Computed values

## tetragonal Cl5 Co1 Tl3 (I4/mcm)
r²SCAN+U results
crystal density: 5.52 g/cm3
energy above the lowest-energy combination of other phases: -8 meV per atom

## CaB2O4 (I-4)
DFT-PBE results
magnetic moment: 0.00 Bohr magnetons per atom

## monoclinic ordered MoSb0.25As0.75 (Pm)
DFT-r2SCAN results
magnetic moment: 0.00 Bohr magnetons per atom

## monoclinic Ca1 Ge1 Se2 (Pm)
r²SCAN+rVV10 results
crystal density: 4.49 g/cm3
energy above the lowest-energy combination of other phases: 37 meV per atom
cohesive energy per atom: 4.17 eV/atom

## hexagonal In1 Na1 Se2 (P6_3/mmc)
DFT-r2SCAN results
atomic volume: 24.5 Å³ per atom
experimental value: In1 Na1 Se2 (R-3m): volume 23.79 Å³/atom (diffraction)

## tetragonal Al1 As2 Na1 Zn1 (I-4m2)
DFT-r2SCAN results
crystal density: 4.00 g/cm3
energy above the lowest-energy combination of other phases: 89 meV per atom
cohesive energy per atom: 2.87 eV/atom

## FeMoO4Cl (P4/nmm)
DFT-r2SCAN results
magnetic moment: 0.00 Bohr magnetons per atom

## tetragonal I6 La1 Th1 (I4/m)
r²SCAN+rVV10 results
computed E_gap: 0.55 eV

## tetragonal F6 Mn7 O4 (I-4m2)
r²SCAN+U results
computed E_gap: 1.41 eV

## KHoS2 (I4/mcm)
r²SCAN+rVV10 results
atomic volume: 26.1 Å³ per atom
experimental value: KHoS2 (R-3m): volume 25.39 Å³/atom (303 K, diffraction)

## monoclinic Br1 I1 Pt1 (Cm)
DFT-HSE06 results
computed E_g^dir: 2.06 eV

## Ba5PtTlGe (Fmmm)
DFT-PBE results
atomic volume: 39.8 Å³ per atom

## rhombohedral Li1 S2 Sc1 (R-3m)
r²SCAN+rVV10 results
magnetic moment: 0.00 Bohr magnetons per atom

## hexagonal I2 Pb1 (P-62c)
DFT-PBE results
atomic volume: 42.2 Å³ per atom
experimental value: I2 Pb1 (R-3m): volume 41.84 Å³/atom (diffraction)

## rhombohedral Mg1 O3 Re1 (R3c)
DFT-r2SCAN results
crystal density: 8.03 g/cm3
energy above the lowest-energy combination of other phases: 121 meV per atom
cohesive energy per atom: 5.61 eV/atom

## cubic Li2S
DFT-r2SCAN results
computed E_gap: 3.88 eV

## CaZn2P2 (P-3m1)
DFT-HSE06 results
magnetic moment: 0.00 Bohr magnetons per atom

## CrCl2 (P21/m)
r²SCAN+U+rVV10 results
atomic volume: 23.4 Å³ per atom
experimental value: CrCl2 (Pnnm): volume 22.88 Å³/atom (diffraction)

## monoclinic O6 Ru1 Sr2 Y1 (P2_1/c)
r²SCAN+rVV10 results
formation enthalpy: -2.79 eV/atom

## NaBaFe2O6 (P4/mmm), compare: mixture
DFT-PBE results
bandgap (GGA-PBE): 0.00 eV

## NaCl-type YbS
DFT-r2SCAN results
atomic volume: 21.5 Å³ per atom
experimental value: volume 22.87 Å³/atom (diffraction)

## hexagonal Al9 Hf4 Ni2 Sc4 (P-6m2), NSP calculation
DFT-r2SCAN results
formation enthalpy: -0.53 eV/atom

## orthorhombic B3 O6 Y1 (Ibam)
DFT-r2SCAN results
atomic volume: 9.8 Å³ per atom

## Zr2Al3C4 (P63/mmc)
DFT-r2SCAN results
atomic volume: 12.0 Å³ per atom